{"compound": "Zr2TaSi2", "space_group": "P4/mbm", "method": "r²SCAN", "Allen-Dynes logarithmic average frequency ωln calculated with the r2SCAN functional [meV]": 22.2, "λep⟨(ħω)²⟩ with the r²SCAN functional [meV²]": 123}
{"compound": "InS3Sc", "space_group": "Fddd, #70", "method": "r2SCAN+rVV10", "density [g/cc]": 3.90, "E_compound − E_competing phases [meV per atom]": 52, "cohesive energy [eV/atom]": 4.66}
{"compound": "Ni8Pt", "space_group": "I4/mmm", "method": "r²SCAN", "net spin moment [μ_B/atom]": 0.73}
{"compound": "Al27As18Cu9Se17Te", "space_group": "Pmm2, #25", "method": "r2SCANh", "heat of formation [eV/atom]": -0.72}
{"compound": "CN3Zr4", "space_group": "R-3m, #166", "system": "dilute W solute", "method": "r²SCAN", "solution energy of W relative to its pure element [eV]": 0.87, "solution enthalpy ΔH_sol of W at the solid solubility limit [eV]": 1.22, "misfit volume of W [Å3]": -5.0}
{"compound": "O4SnV", "space_group": "I41md, #109", "method": "r2SCAN+U", "computed bandgap energy [eV]": 1.23}
{"compound": "Mg5ZnO6", "space_group": "C2/m", "system": "interstitial Ne", "method": "r2SCAN, against HSE06's band edges", "depth of the donor charge transition level from the CBM [eV]": 4.46, "energy separation between the deepest defect level and the nearest band edge [eV]": 1.04}
{"compound": "Zn3BeS4", "space_group": "I-42m", "method": "QSGW with the vertex", "QP energy gap at the vertex-corrected QSGW level [eV]": 4.59, "Eg^dir (QSGW + vertex) [eV]": 4.59}
{"compound": "AlC2Nb3", "space_group": "P63/mmc, #194", "system": "interstitial O", "method": "r²SCAN", "binding energy of a single interstitial O atom [eV]": 3.65, "partial atomic volume of a single added O atom [Å3]": 2.7, "change in total magnetic moment of the cell on adding one O atom [Bohr magnetons]": 0.00}
{"compound": "Hg12Mg3RuS16(311) slab", "space_group": "Fmm2, #42", "method": "r2SCAN+rVV10", "remark": "perhaps lowered by a distortion", "surface energy per unit area [J m⁻²]": 0.44}
{"compound": "DyEr3", "space_group": "P63/mmc", "method": "r²SCAN", "density [g/cc]": 8.77, "density of states at the Fermi energy [per eV per atom]": 0.85}
{"compound": "F48In8IrP7", "space_group": "P-1, #2", "method": "r²SCAN", "incompressibility [GPa]": 14}
{"compound": "CaO2", "space_group": "I4/mmm, #139", "expt.": "density 3.23 g/cm³", "method": "r²SCAN", "density [g/cc]": 3.33, "E_compound − E_competing phases [meV per atom]": 80, "cohesive energy [eV/atom]": 4.67}
{"compound": "MoNiO6Sr2", "space_group": "C2/m, #12", "expt.": "MoNiO6Sr2 (I4/m): formation enthalpy -2.506 eV/atom (powder, 298.15 K, drop solution calorimetry)", "method": "HSE", "heat of formation [eV/atom]": -2.40}
{"compound": "orthorhombic As2Si", "space_group": "Pbam, #55", "method": "r2SCAN+rVV10", "computed electronic band gap of an unsupported layer [eV]": 1.72}
{"compound": "Au3In3Sr", "space_group": "Pmmn, #59", "method": "r2SCAN+rVV10", "heat of formation [eV/atom]": -0.55}
{"compound": "Tb2SiO4Se", "space_group": "Pbcm", "method": "r²SCAN", "remark": "4f moments left out", "net spin moment [μ_B/atom]": 0.00}
{"compound": "BiN48Sc15W16", "space_group": "R3, #146", "method": "r2SCANh", "computed band gap with SOC [eV]": 1.57, "density [g/cc]": 8.05, "E_compound − E_competing phases [meV per atom]": 86}
{"compound": "body-centered cubic V(321) slab", "expt.": "V (Im-3m): work function 4.44 eV (contact potential)", "method": "GGA-PBEsol", "E_vac − EF [eV]": 4.27}
{"compound": "Ag16Al8B7BeFS31", "space_group": "P1, #1", "system": "without spin polarization", "method": "B3LYP", "density [g/cc]": 4.02}
{"compound": "Ba3O9Sc4", "space_group": "R-3, #148", "method": "HSE", "computed minimum direct energy gap [eV]": 5.32, "computed band gap with SOC [eV]": 5.09}
{"compound": "Al5Co", "space_group": "I4/mcm, #140", "method": "GGA-PBEsol", "heat of formation [eV/atom]": -0.27}
{"compound": "Se2TbTl(0001) slab", "space_group": "R-3m, #166", "method": "r2SCAN+rVV10", "remark": "4f levels left out", "E_vac − E_CBM (semilocal DFT) [eV]": 2.31, "VBM depth below vacuum (semi-local functional) [eV]": 3.74}
{"compound": "Nb3GaN", "space_group": "Cmcm", "method": "r²SCAN", "heat of formation [eV/atom]": -0.81}